According to DFT (r2SCAN), ZrRuAl (Cmcm) has an electrical resistivity at 300 K of 26.6 micro-ohm cm.
At the DFT (PBEsol) level, Hf$_2$Mn$_6$Ta$_3$Zr (No. 65) (remark: doubtful: it relaxed to a cell whose proportions differ from the given one's by over 8%) shows an alloy formation enthalpy from the P4/mmm parent compounds HfTaMn$_2$ and ZrTaMn$_2$ of 0.294 meV/atom, a Poisson's ratio (Voigt–Reuss–Hill average) of 0.316, a longitudinal wave speed c$_L$ in a polycrystal of 5.098 km/s, a transverse elastic wave velocity in the polycrystal of 2.643 km/s and a Debye temperature (elastic) of 361.0 K.
At the DFT (r2SCAN) level, HfPd5Zn (P4/mmm) (on the lattice of NbPd5Zn) shows a mean density of states in a window of roughly ±0.2 eV centred on E$_F$ of 0.423 states/eV per atom.
At the optB86b-vdW level, Ga5P2Sb3 (I-4m2) (remark: doubtful: the gap is so narrow that the bands may be crossed or inverted) shows a calculated minimum direct band gap of 0.032 eV. In the lab, GaP0.40Sb0.60 (alloy, zinc blende, F-43m) shows a band gap of 1.04 eV (film, 300 K, spectroscopic ellipsometry).
At the DFT-LDA level, PtRhRuV (No. 47) shows a mean density of states in a window of roughly ±0.2 eV centred on E$_F$ of 0.601 states/eV per atom and an average band velocity magnitude at E$_F$ of 4.628 10⁵ m/s.
According to DFT (r2SCAN), AsIn$_3$Sb$_2$ (No. 186) (remark: without LO-TO splitting) has a highest Γ-point phonon frequency of 209 cm-1.
At the vdW-DF level, In$_8$PbSn (No. 12) (ε$_{biax}$ = -2.4% in the (010) plane, all other strains zero) shows a mean density of states in a window of roughly ±0.2 eV centred on E$_F$ of 0.419 states/eV per atom.
At the hybrid DFT (HSE06) level, AlGeTa$_4$ (No. 97) shows an average volume per atom of 16.8 Å³ per atom.